Calculated properties

monoclinic AlIn2N2As (Cm) was studied in PET-MAD-S 1.6 (machine-learned potential), where its isotropic shear modulus μ (Hill approximation) equals 49.57 GPa, its VRH-averaged elastic modulus E equals 129.5 GPa, its polycrystalline Poisson's ratio ν (Hill average) equals 0.307, its estimated Vickers hardness (empirical correlation) equals 7.485 GPa, its longitudinal wave velocity of the polycrystalline aggregate equals 5.477 km s⁻¹ and its transverse wave speed cT in a polycrystalline solid equals 2.892 km s⁻¹.

tetragonal Cu4Cr (I4/m) was studied in DFT-LDA (remark: doubtful: it includes the strain energy of another functional's geometry), where its formation energy per atom equals 0.27 eV per atom.

orthorhombic FeC4O4 (Ibam) was studied in hybrid DFT (HSE06), where its calculated band gap equals 3.18 eV.

Within DFT (PBEsol), cubic SnTl2Br6 (Fm-3m) (keeping the Tl2SnCl6 lattice) (remark: doubtful) is found to have a directionally averaged hole effective mass (harmonic mean) of 0.855 m_0.

Within DFT (PBEsol), fluorite-type In2Au (ε_biax = +3% in the (110) plane, all other strains zero) is found to have a density of states within about 0.2 eV of the Fermi energy of 0.350 states/eV per atom, a mean Fermi speed of 11.54 10⁵ m/s and a ⟨σ∥⟩ (tension positive) of 3.954 GPa.

Experiment gives MnB4 (monoclinic) a density of 4.45 g/cm³ (theoretical density). orthorhombic MnB4 (Pnnm) was studied in DFT (PBEsol), where its unit-cell edge length a equals 4.567 Å, its cell length b equals 5.334 Å, its c-axis length equals 2.919 Å, its density ρ equals 4.585 g/cm³, its mean NN distance equals 1.769 Å and its min. Mn–1NN distance equals 2.002 Å.

Within DFT-LDA, ZnPbSn2O6 (R3) is found to have a directionally averaged hole effective mass (harmonic mean) of 1.667 m_0.

tetragonal Bi8PtZnRh2 (I4/mmm) was studied in DFT (PBEsol), where its elastic stiffness coefficient c33 equals 139.7 GPa, its elastic stiffness coefficient c44 equals 16.15 GPa, its polycrystalline Poisson's ratio ν (Hill average) equals 0.363, its longitudinal wave velocity of the polycrystalline aggregate equals 3.206 km s⁻¹, its transverse wave speed cT in a polycrystalline solid equals 1.485 km s⁻¹ and its Debye temperature from elastic constants equals 169.3 K.

As measured, Mo (Im-3m) has a volume of 15.58 Å³/atom (diffraction). Within DFT (PBEsol), Mo (Fd-3m) is found to have a V/N of 15.9 A^3/atom.

trigonal Al2Co2Si (P-3m1) was studied in DFT (r2SCAN), where its formation energy per atom equals -0.47 eV per atom.

orthorhombic AlNi6Hf (Amm2) was studied in DFT (PBEsol), where its formation energy per atom equals -0.48 eV per atom.

Within LDA (VWN), Cu5Zn4In (P4/mmm) is found to have a density of states within about 0.2 eV of the Fermi energy of 0.229 states/eV per atom.

monoclinic Hg3Cd3Se2Te4 (Cm) was studied in DFT (r2SCAN), where its formation energy per atom equals -0.41 eV per atom.

Within DFT (r2SCAN), tetragonal Ga2BP2As (I-4m2) is found to have a me* of 0.33 m_0.

Within DSH, delafossite AlAgO2 (R-3m) (+1.5% strain applied along the [11-20] axis) is found to have a strong-absorption edge at α = 10 × 10⁴ cm⁻¹ of 5.008 eV, a spectral reflectance at 589 nm of 13.14 %, a n(589 nm) of 2.137, an extinction coefficient at 589 nm of 0.000, a n(193 nm) of 2.350 and an extinction coefficient at 193 nm of 2.085.

rhombohedral Ag2LuLaO6 (R32) was studied in DFT (PBEsol), where its calculated band gap equals 0.00 eV.